Computed values

[GGA-PBEsol] SnSi3O8 (P3): volume = 17.6 Å³ per atom
[r²SCAN] InAgFr2Cl6 (Fm-3m), Mg on the In site (MgIn), 1 of 4 replaced: lattice constant a = 10.51 Å, mean distance from the doped site to its 6 nearest neighbours = 2.579 Å, change in volume per atom = -1.838 %
[evGW@r²SCAN] BiSbTe2O7 (C2): theoretical band gap = 4.37 eV
[r²SCAN] InAl2B2As5 (P1), neutral B vacancy (site 1 of 2), 30-atom cell: theoretical widest gap near the Fermi level = 0.366 eV, theoretical gap between filled and empty levels = 0.000 eV
[r²SCAN] CaMg3Mo4O16 (C2): mean distance from Mg to its 6 nearest neighbours = 2.125 Å, mean distance from Ca to its 6 nearest neighbours = 2.276 Å
[rMS-RPBEl] B2 PdCu (Pm-3m), Hf substituting for Cu, 1 in 16 (remark: doubtful: it includes the strain energy of another functional's geometry): substitution energy = -3.26 eV
[HSE] MoHf5N6 (P-6m2), neutral Hf-site vacancy (VHf) (site 3 of 3), calculated in a cell of 48 atoms: density of states within about 0.4 eV of the Fermi level = 0.274 states/eV per atom
[GGA-PBEsol] Au2PtLa8 (C2/m): elastic Debye temperature = 147.1 K
[GGA-PBEsol] mercury polonide (P3_121): bulk modulus = 26 GPa
[r²SCAN] ruthenium diboride (Pmmn), (100)-oriented surface, 4.3 Å thin film: density of states within about 0.2 eV of the Fermi level = 0.362 states/eV per atom
[optPBE-vdW] Zr3Te2Se (R32): shear modulus (Hill average) = 58.34 GPa, Young's modulus (Hill average) = 146.0 GPa, highest zone-centre vibration of the computed cell = 222.2 cm⁻¹, energy of mixing from ZrTe and ZrSe in the P-6m2 structure = 39.66 meV/atom, Poisson's ratio (Hill average) = 0.251, longitudinal speed of sound in a polycrystal = 4.931 km/s
[r²SCAN] discandium carbide (P-3m1), Pt on the Sc site (PtSc), 1 of 18 replaced: lattice constant a = 3.304 Å, lattice constant c = 5.598 Å, mean distance from the doped site to its 3 nearest neighbours = 2.235 Å, change in volume per atom = -2.233 %
[r²SCAN] GaPd5Zr (P4/mmm), neutral Pd-site vacancy (VPd) (12-fold site), 28-atom supercell, elemental reference states: formation energy = 2.10 eV
[MGGAC] Ni3Sr2 (Immm): density of states within about 0.2 eV of the Fermi level = 0.652 states/eV per atom
[r²SCAN] Zn6S2Se3Te (P-4m2), neutral Zn-site vacancy (VZn) (site 3 of 3), calculated in a cell of 24 atoms: mean outward shift of the defect site's first shell of neighbours = 0.032 Å, largest shift of a host atom = 0.178 Å
[LDA] Mg4AuCu (I422), neutral Au-on-Mg antisite, 48-atom cell: density of states within about 0.4 eV of the Fermi level = 0.364 states/eV per atom
[r²SCAN+rVV10+SOC] 14H polytype of lead diiodide, sheet, 2 monolayers: theoretical band gap = 1.97 eV; vs measured: PbI2 (R-3m): band gap 2.8 eV (film, 2 layers, scanning tunnelling spectroscopy)
[GGA-PBEsol] Al2InNAs2 (P3m1): elastic constant C44 = 31.56 GPa, Poisson's ratio (Hill average) = 0.302, Vickers hardness (empirical estimate) = 5.683 GPa, longitudinal speed of sound in a polycrystal = 5.374 km/s, transverse speed of sound in a polycrystal = 2.862 km/s, elastic Debye temperature = 350.5 K
[BEEF-vdW] GaInF6 (P-31c), neutral In on the Ga site (InGa), 48-atom supercell, elemental reference states (remark: doubtful: it includes the strain energy of another functional's geometry): formation energy = 0.73 eV
[TM] Zn4CdMgO6 (P3), neutral Zn-site vacancy (VZn) (site 2 of 2), calculated in a cell of 36 atoms: net spin moment of the cell = 1.999 μB, largest spin moment on one atom = 0.274 μB
[r²SCAN+SOC] ZnSnSbBi (R3m), (11-20)-oriented surface, 4.5 Å thin film (remark: doubtful: it includes the strain energy of another functional's geometry): surface energy = 0.36 J/m²
[HSE] zirconium monophosphide (R3m), As on the P site (AsP) (site 2 of 2), 1 of 14 replaced: substitution energy = 0.73 eV
[GGA-PBEsol] Bi2CuCa (P4/nmm), Sb on the Bi site (SbBi) (8-fold site), 1 of 16 replaced: substitution energy = -0.08 eV
[r²SCAN+SOC] YMg2Sr (P4/mmm): theoretical band gap = 0.00 eV